DFT results

With DFT (PBEsol), we obtain for YMgGe (space group P63/mmc, No. 194) (constrained to the YAuGe lattice) a mean density of states in a window of roughly ±0.2 eV centred on E_F of 0.515 states/eV per atom.
With DFT (PBE), we obtain for NiCuSn2 (space group P-3m1, No. 164) (constrained to the AuCuSn2 lattice) a mean density of states in a window of roughly ±0.2 eV centred on E_F of 0.573 states/eV per atom and a Fermi-surface average of v_F of 6.627 10⁵ m/s.
Measurements on CdS (P63mc) find a shear modulus of 15 GPa (hexagonal, 293 K, polycrystal average from single-crystal data), a Young's modulus of 42 GPa (hexagonal, polycrystal, 293 K), a Poisson's ratio of 0.38 (hexagonal, polycrystal, 293 K) and a longitudinal speed of sound of 4500 m/s (hexagonal, point group 6mm, single crystal, extensional mode). With DFT (PBEsol), we obtain for wurtzite CdS (space group P63mc) an isotropic shear modulus μ (Hill approximation) of 17.20 GPa, a VRH Young's modulus of 47.19 GPa, a ΔE relative to the ZB phase of -1.60 meV atom⁻¹, a ν (Hill average) of 0.371 and a longitudinal sound velocity v_l (polycrystalline) of 4.172 km/s.
With DFT (PBEsol), we obtain for TaB2 (space group P6/mmm, No. 191) (constrained to the HfB2 lattice) a lowest zone-centre optic mode frequency (negative when imaginary) of 351.9 cm-1.
Experimentally, CaC2 (P-1) at ambient pressure has a volume of 16.32 Å³/atom (diffraction). With SCAN, we obtain for CaC2 (space group I4/mmm) (at 10 GPa) an atomic volume of 14.0 Å^3/atom.
As measured, ZnO (Fm-3m) has a bulk modulus of 194 GPa (powder, 300 K, high-pressure X-ray diffraction). With PET-OMAD-S (machine-learned potential), we obtain for rock-salt ZnO (space group Fm-3m) a B_0 of 172 GPa.
With rigid-ion Morse (force field), we obtain for MgAl2O4 spinel (space group Fd-3m) (-4.5% biaxial strain in the (001) plane) a ΔE vs. the undeformed cell of 28.41 meV atom⁻¹ and a ⟨σ_∥⟩ (tension positive) of -11.53 GPa.
Calculations on alpha-Li2O ((001) in-plane biaxial strain of -3%, no out-of-plane cell relaxation) with DFT-LDA yield a ΔE vs. the undeformed cell of 12.21 meV atom⁻¹ and a ⟨σ_∥⟩ (tension positive) of -8.522 GPa.
Calculations on breithauptite (NiSb) (space group P63/mmc, No. 194) with r2SCAN meta-GGA yield a ρ_ab (phonon-limited, 300 K) of 7.739 uOhm cm, a c-axis resistivity due to electron-phonon scattering at 300 K of 9.969 uOhm cm, an electron-phonon coupling strength λ of 0.277 and an electron mean free path (EMFP) at 300 K of 12.84 nm.
With SCAN, we obtain for Rb2NaRhF6 (space group Fm-3m) (remark: doubtful) a hole effective mass (harmonic mean over directions) of 7.102 mₑ.
With DFT (PBEsol), we obtain for ZrNbC2 (space group P4/mmm) (1 + 1 superlattice) a formation enthalpy of -0.78 eV per atom.
Calculations on InBPSb (space group R3m, No. 160) with HSE06@PBE yield a calculated electronic band gap of 1.01 eV.
Calculations on half-Heusler MgNiSb (space group F-43m) with TPSS yield a mean density of states in a window of roughly ±0.4 eV centred on E_F of 0.499 states/eV per atom.
With DFT (PBEsol), we obtain for Ca2ZnN2 (space group I4/mmm, No. 139) ((001) plane strained biaxially by +0.8%) a hole effective mass (harmonic mean over directions) of 0.765 mₑ, a ΔE vs. the undeformed cell of 0.984 meV atom⁻¹ and a ⟨σ_∥⟩ (tension positive) of 1.371 GPa.
With r2SCAN meta-GGA, we obtain for cubic antiperovskite K3AuO ((001) plane strained biaxially by -1%) a calculated E_g^dir of 0.728 eV.
When Mg2GeO4 (spinel, Fd-3m) is measured, the optical gap is 5.1 eV (film, spectroscopic ellipsometry). With AM05, we obtain for Mg2GeO4 (space group Fd-3m) a calculated E_g^dir of 3.172 eV.